DFT results

formula	space group	case	method	remark	highest Γ-point phonon frequency [1/cm]	experiment
ZrPI	-	isolated sheet	r2SCAN	without LO-TO splitting	314	-
Ta4Al3C6	P63/mmc	-	MACE-MPA-0 (machine-learned potential)	without LO-TO splitting	874	-
GeSi3	R3m	-1.5% biaxial strain in the (0001) plane	PBEsol	without LO-TO splitting	506	Si0.75Ge0.25 (diamond-type random alloy, Fd-3m): highest zone-centre phonon = 502 cm⁻¹ (film, 300 K, Raman scattering)
BiInO$_{2}$Te	#107	-	SevenNet-0 (machine-learned potential)	without LO-TO splitting	432	-
TlI	#225	-	PBEsol	without LO-TO splitting	57	TlI (CsCl type, Pm-3m): zone-centre TO phonon = 52 cm⁻¹
Cs1 F6 Rb2 Sc1	I4/m	-	SevenNet-l3i5 (machine-learned potential)	without LO-TO splitting	472	-
ordered Hg$_{0.5}$Zn$_{0.5}$S	#156	external pressure of 2 GPa	PBEsol	without LO-TO splitting	340	-
CaF2-type CoSi$_{2}$	-	-	PET-MAD-S 1.6 (machine-learned potential)	without LO-TO splitting	306	-
ordered CdS$_{0.5}$Se$_{0.5}$	#115	-1% uniaxial strain parallel to [100]	PBEsol+D3	without LO-TO splitting	272	-
CsI	#225	+3% isotropic strain within the (001) plane	PBEsol	without LO-TO splitting	67	unstrained CsI (Pm-3m): highest zone-centre phonon = 63.71 cm⁻¹ (measured phonon dispersion)
ZnHgSeTe	Pmm2	+1% biaxial strain in the (100) plane	PBE	without LO-TO splitting	166	-
W$_{2}$MoO$_{9}$	#65	-	PET-OMat-S (machine-learned potential)	without LO-TO splitting	934	-
Y$_{2}$OTe$_{2}$	#187	-	MACE-MPA-0 (machine-learned potential)	without LO-TO splitting	278	-
rock-salt KCl	Fm-3m	-	PBEsol	without LO-TO splitting	135	highest zone-centre phonon = 145.4 cm⁻¹
CrMnO4	P21/m	-	MACE-MPA-0 (machine-learned potential)	without LO-TO splitting	558	-
ordered BaS$_{0.5}$Te$_{0.5}$	#166	-1.5% isotropic strain within the (0001) plane	PBEsol	without LO-TO splitting	176	-
macedonite (PbTiO$_{3}$)	-	same cell size and shape as BaTiO$_{3}$	PBEsol	without LO-TO splitting	625	unstrained PbTiO3 (tetragonal, P4mm): highest zone-centre phonon = 794 cm⁻¹ (single crystal, A1(LO3) mode, Raman)
ordered Ge$_{0.5}$Si$_{0.5}$O$_{2}$	#65	[001], [100] shear strain component = +2.25%	PBE	without LO-TO splitting	852	-
α-quartz SiO$_{2}$	-	-1% isotropic strain within the (0001) plane	non-SCC DFTB (tight binding)	without LO-TO splitting	1174	unstrained SiO2 (P3221): highest zone-centre phonon = 1157 cm⁻¹ (1.5 K, infrared reflectivity fit)
ferroelectric LiTaO$_{3}$	-	+2.25% isotropic strain within the (0001) plane	PBE	without LO-TO splitting	883	-
ordered Sc$_{0.5}$Al$_{0.5}$BN$_{2}$	#156	-	PET-OMat-S (machine-learned potential)	without LO-TO splitting	1154	-
ScAlO$_{3}$	#161	external pressure of 4 GPa	MACE-MPA-0 (machine-learned potential)	without LO-TO splitting	717	-
Li$_{4}$AuCuSb$_{2}$	#160	+1% isotropic strain within the (0001) plane	PET-OMat-S (machine-learned potential)	without LO-TO splitting	361	-
SnS$_{2}$	#122	+2.4% isotropic strain within the (001) plane	PBE	without LO-TO splitting	339	unstrained SnS2 (P-3m1): highest zone-centre phonon = 339 cm⁻¹ (single crystal, room-temperature far-infrared reflectivity)
Al$_{2}$CS	#160	+2% uniaxial deformation along [11$\bar{2}$0], cell otherwise fixed	PBE	without LO-TO splitting	712	-
HfMn	#187	-	PBE	not the ground state; without LO-TO splitting	176	-
WS$_{2}$	-	isolated sheet, +1.6% in-plane uniaxial strain perpendicular to the shortest lattice vector	PBE	without LO-TO splitting	423	-
B2 ScRu	Pm-3m	+1.5% biaxial strain in the (001) plane	r2SCAN	without LO-TO splitting	210	-
ordered In$_{0.6}$Ga$_{0.4}$P$_{0.6}$As$_{0.4}$	#160	external pressure of 1 GPa	PBEsol	without LO-TO splitting	340	-
Ba$_{2}$TiMnO$_{6}$	#225	-	SevenNet-0 (machine-learned potential)	not the ground state; without LO-TO splitting	602	-
AlPO$_{4}$	#82	-1.2% uniaxial strain parallel to [110]	MACE-MPA-0 (machine-learned potential)	without LO-TO splitting	1081	-
Na$_{4}$MgCu	#97	-	PET-OMAD-S (machine-learned potential)	without LO-TO splitting	237	-